Calculated properties

PBEsol predicts that CsCaCo4P4 (P4/mmm) has a formation energy per atom of -0.77 eV atom⁻¹.

HSE06+D3 gives Au2 Hg1 Se2 Sn1 Te2 (C2) a volume per atom of 27.6 Å3/atom.

r²SCAN gives Ge1 N2 Y3(10-10) (P63/mmc) a r2SCAN-calculated energy of nondissociative adsorption of H2 of -0.10 eV.

r²SCAN gives B2 Ca1 O8 Si2 (Pnma) a volume per atom of 10.5 Å3/atom. As measured, it has a volume of 10.45 Å³/atom (298 K, diffraction).

r²SCAN predicts that Li2 Nb1 O6 Ta1 (R3) has a crystal density of 6.05 g cm⁻³, an E_compound − E_competing phases of 2 meV per atom and a cohesive energy of 6.33 eV atom⁻¹.

r²SCAN predicts that the (100) surface of Mg16CdAl12 (I-43m) has a specific surface energy of 0.74 J m⁻².

r²SCAN predicts that interstitial Se in Zr3RuO (Cmcm) has a Se-induced change in net cell magnetic moment (one atom added) of 0.00 μ_B.

HSE06 predicts that O8 Sr6 Zr1 (Fm-3m) has a calculated direct band gap of 5.32 eV and a calculated band gap including spin-orbit coupling of 5.29 eV.

r²SCAN predicts that B2 Ru5 Si1 Zr2 (P4/mbm) has a magnetization M of 0.00 μB/atom.

r2SCAN with independent particles and HSE06's gap, at 589 nm predicts that Ca4 Cl5 N1 (C2/m) (gap: HSE06, wavelength: 589, thickness: 500) has an index of refraction at λ = 589 nm (if hν is below the direct bandgap) of 1.86 and a double refraction at 589 nm (if that is longer than the direct-gap wavelength) of 0.027.

HSE06 predicts that Cd1 Cs1 Gd1 S3 (Cmcm) has a calculated electronic band gap of 3.74 eV.

r²SCAN gives Al2 Cu4 La1 (I4/mmm) a magnetization M of 0.00 μB/atom.

r²SCAN predicts that As2 Sc7 Te2 (Imm2) has a shear modulus of 46 GPa and a Young's modulus of elasticity of 116 GPa.

r²SCAN gives O1 Sr1 Zr3 (Cmcm) a crystal density of 5.15 g cm⁻³, an E_compound − E_competing phases of 257 meV per atom, a cohesive energy of 5.30 eV atom⁻¹ and a DOS at E_F of 0.48 per eV per atom.

r²SCAN predicts that spinel Ni3O4(310) has an electron work function of 5.49 eV.

r²SCAN gives Hg3 Sb1 Sr4 (I4/mmm) a crystal density of 7.00 g cm⁻³, an E_compound − E_competing phases of 27 meV per atom, a cohesive energy of 2.15 eV atom⁻¹ and a DOS at E_F of 0.43 per eV per atom.